Experiment gives BiNbO4 (Pnna) an optical gap of 3.08 eV (at an unstated temperature, by diffuse reflectance, on a polycrystal). r²SCANh gives BiNbO$_4$ (space group I4$_1$/a, tetragonal) a computed E$_g$ of 4.05 eV. HSE06 gives Ag2Ga2STe3 (space group P1) (P1 order with 58% unlike pairs) (remark: doubtful: it includes the strain energy of another functional's geometry) a heat of formation of -0.38 eV per atom. SevenNet-0 (machine-learned potential) predicts that Ti$_5$FeSn$_2$O (space group Cm, monoclinic) (remark: without LO-TO splitting) has a highest-frequency Γ mode without LO–TO splitting of 374 1/cm. In the lab, Mn2N (orthorhombic, Pbcn) shows an ordered moment of 1.6 μB (for Mn, 120 K). r²SCAN predicts that Mn2N (space group P-31m) (spins parallel) has a D(E) averaged from about 0.2 eV below to about 0.2 eV above E$_F$ of 0.414 states/eV per atom, a near-E$_F$ spin polarization of -11.42 % and a maximum local spin moment of 2.387 μ_B. When unstrained AgGaS2 (I-42d) is measured, the volume is 21.15 Å³/atom (diffraction). WC gives tetragonal AgGaS$_2$ (+2% uniaxial strain along [100]) a volume of 21.4 Å^3/atom. HSE06 gives Na$_2$BeGeAs$_2$ (space group P3m1, trigonal) a computed lowest direct band-gap energy E$_{dir}$ of 1.726 eV and a 50th-percentile optical transition energy of 4.144 eV. HSE06 gives In4Ga3AlAs8 (space group P-4m2) (+3% uniaxial strain along [110]) a computed E$_g$ of 0.72 eV. G0W0+BSE gives KNCO (space group R3m, rhombohedral) an electron–hole binding energy of the lowest direct excitonic state of 2.394 eV, a lowest bright exciton energy of 5.661 eV and a n$_{BSE}$(589 nm) of 1.442. r²SCAN+SOC gives TiNb$_2$Ru$_4$Al (space group R$\bar{3}$m, rhombohedral) (R-3m order with 50% unlike pairs) a D(E) averaged from about 0.4 eV below to about 0.4 eV above E$_F$ of 0.496 states/eV per atom. rVV10 gives Zr$_2$VW$_3$ (space group P4/mmm, tetragonal) (remark: doubtful: it includes the strain energy of another functional's geometry) a heat of formation of 0.19 eV per atom. PET-OMat-S (machine-learned potential) predicts that NiFe8Pt3 (space group P2/m) (remark: without LO-TO splitting) has a highest-frequency Γ mode without LO–TO splitting of 262 1/cm. HSE06 gives Hf$_2$IrRhPd$_2$Ga$_2$ (space group P$\bar{4}$m2, tetragonal) (remark: doubtful: it includes the strain energy of another functional's geometry) a heat of formation of -0.95 eV per atom. HSE06 predicts that Ag$_4$AuSnSb$_2$ (space group P$\bar{4}$m2, tetragonal) has a computed E$_g$ of 0.00 eV. PBEsol gives Sr$_2$ScNbO$_6$ (space group I4/m, tetragonal) (remark: doubtful) a harmonic mean of the directional hole effective masses of 2.225 m0. rev-vdW-DF2 gives Mo2VSe2Te4 (space group P3m1) (+2% biaxial strain in the (0001) plane, other dimensions held) a maximum local spin moment of 1.056 μ_B, a strain energy E$_s$ of 8.632 meV per atom and an average in-plane stress (σ$_{xx}$ + σ$_{yy}$)/2 (tensile > 0) of 2.725 GPa. vdW-DF-cx predicts that TiSnS$_2$Se$_2$ (space group P$\bar{3}$m1, trigonal) has a D(E) averaged from about 0.2 eV below to about 0.2 eV above E$_F$ of 0.131 states/eV per atom. HSE06 predicts that Cu$_2$Cr$_3$TaS$_8$ (space group R$\bar{3}$m, rhombohedral) (remark: not the ground state) has a volume of 17.8 Å^3/atom. PET-OMat-S (machine-learned potential) predicts that KCuH3 (space group I4/mmm) (on the lattice of KAuH3) has a bulk modulus B of 5 GPa. SOGGA predicts that IrCo$_3$Ni (space group Imm2, orthorhombic) (+1% biaxial strain in the (010) plane) has a D(E) averaged from about 0.4 eV below to about 0.4 eV above E$_F$ of 1.318 states/eV per atom and a maximum local spin moment of 1.645 μ_B. PBEsol gives an isolated sheet of AlSe (-2% biaxial strain in its plane) an IP of 6.00 eV. SevenNet-l3i5 (machine-learned potential) predicts that Rb2TiF5 (space group P4/mmm) has a lowest zone-center optical phonon frequency (negative if imaginary) of 32.88 1/cm. HSE12 gives BaCu2Ga2 (space group P4/nmm) a computed E$_g$ of 0.00 eV. HISS predicts that ZrSnSSe3 (space group Cm) (+1.6% biaxial strain in the (100) plane, other dimensions held) (remark: doubtful) has a computed lowest direct band-gap energy E$_{dir}$ of 0.935 eV. optB86b-vdW predicts that Ta$_4$RhAl (space group I422, tetragonal) has a heat of formation of -0.19 eV per atom.